AM05+U run on CaHgC4N4S4 (space group I-4, tetragonal) finished: calculated E_g^dir = 2.398 eV
HSE06 hybrid DFT run on GaAlIn2Se4 (space group P1, triclinic), biaxially strained by +1.6% in the (001) plane, cell otherwise fixed finished: calculated E_g^dir = 1.438 eV
DFT (PBEsol) run on Cs2H2FCl3 (space group Fmm2) finished: calculated E_g^dir = 4.933 eV
r2SCAN meta-GGA run on SnCdS2 (space group C2/m, monoclinic) (remark: doubtful: the gap is so narrow that the bands may be crossed or inverted) finished: calculated E_g^dir = 0.921 eV
DFT-LDA run on RhNaTe2 (space group R-3m, rhombohedral) finished: calculated E_g^dir = 0.524 eV
HSE06 hybrid DFT run on MgBa4S5 (space group R-3m, rhombohedral), in the Ba4MgSe5 lattice finished: calculated E_g^dir = 3.158 eV
DFT-LDA run on β-arsenic tritelluride (space group R-3m, rhombohedral), (0001) in-plane biaxial strain of +1.6% (remark: doubtful: the gap is so narrow that the bands may be crossed or inverted) finished: calculated E_g^dir = 0.071 eV [expt.: unstrained As2Te3 (monoclinic, C2/m): band gap = 1.0 eV (0 K)]
mBEEF run on half-Heusler PtTiGe (space group F-43m, cubic) finished: calculated E_g^dir = 1.961 eV
HISS run on Hg4SSe2Te (space group Pmm2, orthorhombic), in the Cd4SSe2Te lattice finished: calculated E_g^dir = 0.170 eV
HSE06 hybrid DFT run on kesterite copper zinc tin sulfide finished: calculated E_g^dir = 1.310 eV
WC run on Rb5CuO2Te (space group P4/mmm) finished: calculated E_g^dir = 0.887 eV
r2SCAN meta-GGA run on Al5In2As4P3 (space group R3m, rhombohedral), (0001) in-plane biaxial strain of -0.5% finished: calculated E_g^dir = 1.683 eV
PBEsol0 run on YHCl2 (space group P63/mmc) finished: calculated E_g^dir = 5.860 eV
HSE12 run on Hg6S5Se (space group P31m, trigonal) finished: calculated E_g^dir = 0.672 eV
mBEEF run on Cu2SrO2 (space group I4_1/amd, tetragonal), +2% strain applied along the [001] axis finished: calculated E_g^dir = 2.151 eV [expt.: unstrained Cu2SrO2 (tetragonal, I41/amd): optical gap = 3.3 eV (direct, approximate)]
PBE0 run on cesium silver bismuth chloride double perovskite (space group Fm-3m, cubic), (001) in-plane biaxial strain of -1.6% finished: calculated E_g^dir = 4.464 eV
HSE06 hybrid DFT run on lutetium oxysulfide (space group P-3m1, trigonal) finished: calculated E_g^dir = 4.234 eV [expt.: band gap = 4.48 eV (powder, diffuse reflectance)]
HSE06 hybrid DFT run on TiGe3C4 (space group R3m, rhombohedral) finished: calculated E_g^dir = 2.547 eV
HSE12 run on antiperovskite SnSr3O (space group Pm-3m, cubic), +0.8% strain applied along the [001] axis finished: calculated E_g^dir = 0.350 eV, E_strain = 0.509 meV per atom, uniaxial stress σ (positive in tension) = 0.779 GPa
DFT (PBEsol) run on Zn2Ca2SeS3 (space group C2, monoclinic) finished: calculated E_g^dir = 2.168 eV
TPSSh run on KHBr2 (space group R-3m, rhombohedral), -2.4% strain applied along the [1-100] axis finished: calculated E_g^dir = 5.609 eV
PBEsol+U run on scandium niobate (space group I4_1/amd, tetragonal) finished: calculated E_g^dir = 3.501 eV [expt.: ScNbO4 (monoclinic wolframite-type, P2/c): band gap = 4.8 eV (powder, UV-vis diffuse reflectance)]
HSEsol+SOC run on Lu2HfO5 (space group Cmcm) finished: calculated E_g^dir = 5.731 eV
HSE06 hybrid DFT run on Li2NaBrI2 (space group I4/mmm, tetragonal), P = 3 GPa finished: calculated E_g^dir = 5.503 eV
HSE06 hybrid DFT run on La2MgSiO6 (space group I4/m, tetragonal) finished: calculated E_g^dir = 5.029 eV
r2SCAN meta-GGA run on RbK3Ge2As4 (space group Cm, monoclinic), -2% strain applied along the [100] axis finished: calculated E_g^dir = 1.278 eV
DFT-LDA run on Zn4SSeTe2 (space group Amm2, orthorhombic) finished: calculated E_g^dir = 0.847 eV
HSE06 hybrid DFT run on Hg2Cd3SeTe4 (space group R3m, rhombohedral), (10-10) in-plane biaxial strain of -0.8% finished: calculated E_g^dir = 0.618 eV, E_strain = 0.892 meV per atom, mean in-plane stress σ_∥ (positive = tensile) = -0.526 GPa
DSH run on ZnBeTe2 (space group P-4m2, tetragonal), +1.5% strain applied along the [001] axis finished: calculated E_g^dir = 3.035 eV
r²SCAN50 run on Al2Au2SSe3 (space group C2, monoclinic) finished: calculated E_g^dir = 5.146 eV
DFT (PBEsol) run on BiCaBaF (space group P4/nmm, tetragonal) finished: calculated E_g^dir = 1.032 eV
GW (G₀W₀@r²SCAN) run on titanium(IV) sulfide (space group C2/m, monoclinic), in the ZrS2 lattice finished: calculated E_g^dir = 1.211 eV